{"compound": "tetragonal Na2TeCl4I2", "space_group": "I4/m, tetragonal", "method": "DD-r2SCANH", "calculated minimum direct band gap [eV]": 1.926}
{"compound": "monoclinic Cu2GeS3", "system": "uniaxial ε_[001] = +1.6%, ε⊥ = 0", "observed": "unstrained Cu2GeS3 (Cc): band gap = 1.59 eV (exciton photoluminescence)", "method": "HISS", "calculated minimum direct band gap [eV]": 1.916, "E_strain [meV/atom]": 1.999, "σ (uniaxial, tension positive) [GPa]": 2.171}
{"compound": "GeSiC2", "space_group": "P-4m2", "method": "DFT-PBEsol", "calculated minimum direct band gap [eV]": 1.748}
{"compound": "triclinic LaSeO3F", "space_group": "P-1, triclinic", "system": "uniaxial [001] strain of -3%", "method": "M08-SO", "calculated minimum direct band gap [eV]": 8.710}
{"compound": "K3RbBeSb2", "space_group": "R3m", "method": "hybrid DFT (HSE06)", "calculated minimum direct band gap [eV]": 1.644}
{"compound": "rhombohedral Sb2S2Se", "space_group": "R3m, rhombohedral", "observed": "Sb2S2Se (alloy, Pnma): band gap = 1.42 eV (film, optical transmission)", "method": "LDA (VWN)", "calculated minimum direct band gap [eV]": 0.354}
{"compound": "scheelite ZrGeO4", "system": "+1.5% isotropic strain within the (001) plane", "method": "DSH", "calculated minimum direct band gap [eV]": 6.919}
{"compound": "tetragonal Cs2TeO4", "space_group": "I-42m, tetragonal", "system": "in the Rb2TeO4 lattice", "method": "SCAN+rVV10", "calculated minimum direct band gap [eV]": 3.607}
{"compound": "2H-SiGe", "system": "pressurized to 3 GPa", "method": "hybrid DFT (HSE06)", "calculated minimum direct band gap [eV]": 1.251}
{"compound": "tetragonal Mg5SSe4", "space_group": "I4/mmm, tetragonal", "system": "-1.5% isotropic strain within the (001) plane", "method": "GW (G0W0 from r2SCAN)", "calculated minimum direct band gap [eV]": 3.712}
{"compound": "rhombohedral CdPb3S3Se", "space_group": "R3m, rhombohedral", "system": "in the MgPb3S3Se lattice", "method": "BEEF-vdW", "calculated minimum direct band gap [eV]": 0.857}
{"compound": "trigonal TiZr2S3Se3", "space_group": "P3m1, trigonal", "method": "HSE06+D3(BJ)", "calculated minimum direct band gap [eV]": 0.885, "hole eff. mass (directional harmonic avg.) [m_0]": 0.451, "GH [GPa]": 34.09, "Young's modulus E in the Hill approximation [GPa]": 82.01, "elastic constant C11 [GPa]": 143.1, "elastic constant C12 [GPa]": 28.59}